Simulation summary

Q: What does r²SCAN give for PbCdSSe (P4/mmm)?
A: The cell parameter a is 4.172 Å, the lattice constant c is 5.755 Å, the density is 7.137 g cm⁻³ and the nearest-neighbor distance averaged over all atoms is 2.878 Å.

Task: estimate the GGA-PBE result for Ba2MoO8RuSr2 (#38) (+1% biaxial strain in the (001) plane).
Answer: d_max from Mo to its first coordination shell 2.062 Å and perpendicular strain ε⊥ along the (001) normal -0.667 %

Q: What does GGA-PBEsol give for cubic F6MnRb2 (remark: doubtful)?
A: The electron effective mass is 8.31 m₀.

Task: estimate the PW91 result for O4SiSn (#12).
Answer: electron effective mass 0.57 m₀

Task: estimate the LDA result for ZrTiN2 (P4/mmm).
Answer: bulk modulus K 288 GPa

Q: What does GGA-PBE give for CuAu-I-type AsGa2Sb (+2.25% shear strain between [110] and [001])?
A: The nearest-neighbor distance averaged over all atoms is 2.557 Å, the shortest bond length from Ga to its first coordination sphere is 2.527 Å and the d_max from Ga to its first coordination shell is 2.661 Å.

Task: estimate the GGA-PBE result for TaReMo2P4 (Pmm2) (-2% biaxial strain in the (001) plane).
Answer: d_max from P to its first coordination shell 2.511 Å and perpendicular strain ε⊥ along the (001) normal 1.871 %

Task: estimate the PBE0@PBE result for CdTe2Zn (#8).
Answer: calculated electronic band gap 2.29 eV

Task: estimate the PBE+D3(BJ) result for ZrVS4 (P-3m1) (+0.5% biaxial strain in the (0001) plane).
Answer: cell volume per atom 19.2 A^3/atom

Q: What does r²SCAN give for HfSiC2 (R3m) (+1% uniaxial strain along [1-100])?
A: The hole conductivity effective mass (directional harmonic mean) is 1.048 m₀.

Task: estimate the HSE06@PBE result for a sheet of Al2SeS (+1% biaxial strain in its plane) (remark: doubtful).
Answer: ionization potential (IP) 6.43 eV

Measurements on AuMg (Pm-3m) find a volume of 17.48 Å³/atom (diffraction).
Q: What does GGA-PBE give for B2 AuMg?
A: The cell volume per atom is 18.0 A^3/atom.

Task: estimate the r2SCAN+rVV10 result for W4GaTe8 (F-43m) (remark: doubtful: the average over energy may be far from the value at the Fermi level itself, and can even change the other way).
Answer: electronic density of states near the Fermi level (within about 0.4 eV) 0.393 states/eV per atom

Task: estimate the RPBE result for AlIn2N3 (#36) (-1% uniaxial strain along [010]).
Answer: E_strain 0.803 meV per atom and uniaxial stress (tension positive) -1.791 GPa

Q: What does GGA-PBEsol give for Ca2H6Pb (#164)?
A: The calculated electronic band gap is 0.00 eV.

Q: What does GLLB-SC give for HfSnS2Se2 (P3m1)?
A: The calculated Eg (direct) is 2.023 eV.

Task: estimate the r2SCAN+rVV10 result for B5GaN3Sb3 (#156) (at 4.5 GPa).
Answer: calculated electronic band gap 0.00 eV

Task: estimate the GGA-PBEsol result for AgBiCu3In (#187).
Answer: calculated electronic band gap 0.00 eV

Q: What does r2SCAN+rVV10 give for AsGa2N (#156) (on the lattice of Ga2NP)?
A: The calculated electronic band gap is 0.00 eV.

Task: estimate the GGA-PBE result for YAlN2 (P-3m1) (remark: doubtful: it includes the strain energy of another functional's geometry).
Answer: ΔEf -1.22 eV/atom

Task: estimate the PBE+U result for FeNi5O8 (#166).
Answer: calculated E_CBM − E_VBM over the mesh k-points only (may exceed the true Eg, taken as 0 if below 0.1 eV) 0.00 eV

Q: What does GGA-PBE give for Li3SnZn (#160) (+2.4% uniaxial strain along [0001])?
A: The calculated electronic band gap is 0.00 eV.

Q: What does PBE+U give for Cu5Mn2O6 (#162)?
A: The maximum local spin moment is 4.070 μB.

Q: What does HSE06+D3(BJ) give for CSSb2 (#160)?
A: The calculated electronic band gap is 0.00 eV.

Experiment gives MgCO3 (R-3c) a volume of 9.31 Å³/atom (diffraction).
Task: estimate the GGA-PBEsol result for magnesite (MgCO3) (R-3c).
Answer: cell volume per atom 9.3 A^3/atom

In the lab, BrLi (Fm-3m) shows a volume of 20.81 Å³/atom (diffraction).
Q: What does SevenNet-l3i5 (machine-learned potential) give for rock-salt BrLi?
A: The cell volume per atom is 21.0 A^3/atom.

Q: What does PET-OMat-S (machine-learned potential) give for Be3MgS3Se (#160)?
A: The cell volume per atom is 17.1 A^3/atom.

Q: What does GGA-PBEsol give for HfSi2Ta (#71)?
A: The electronic density of states near the Fermi level (within about 0.2 eV) is 0.404 states/eV per atom and the average electron speed at the Fermi level is 6.530 10⁵ m/s.

Q: What does rev-vdW-DF2 give for Pt2SnZn (#216) (at 4 GPa)?
A: The electronic density of states near the Fermi level (within about 0.2 eV) is 0.499 states/eV per atom and the average electron speed at the Fermi level is 6.797 10⁵ m/s.

Task: estimate the GGA-PBE result for a free-standing 2D crystal of HfSe2Te2W.
Answer: electronic density of states near the Fermi level (within about 0.2 eV) 0.566 states/eV per atom

Q: What does vdW-DF-cx give for Ge2Si2Ti3V (#6) (-2.4% biaxial strain in the (010) plane)?
A: The cell volume per atom is 14.6 A^3/atom.

Q: What does r2SCAN+D3(BJ) give for ISe (#41)?
A: The calculated electronic band gap is 1.23 eV.